{"compound": "Hg3STe5Zn3", "space_group": "P3m1, No. 156", "method": "PET-OMat-S+D3(BJ) (machine-learned potential)", "volume [Å³ per atom]": 30.1}
{"compound": "GeHf2O6", "space_group": "C222, No. 21", "system": "at a pressure of 1 GPa", "method": "SevenNet-0 (machine-learned potential)", "volume [Å³ per atom]": 21.9}
{"compound": "zirconium orthogermanate (ZrGeO4)", "space_group": "I-4m2, No. 119", "system": "at a pressure of 8 GPa", "method": "rigid-ion Morse (force field)", "remark": "doubtful: it relaxed to a cell whose proportions differ from the given one's by over 8%", "volume [Å³ per atom]": 11.9, "experiment": "ZrGeO4 (I41/a) at ambient pressure: volume 10.41 Å³/atom (diffraction)"}
{"compound": "Ba2O6RuZr", "space_group": "Fm-3m, No. 225", "system": "-1% isotropic strain within the (001) plane", "method": "DFT-PBE", "volume [Å³ per atom]": 13.9}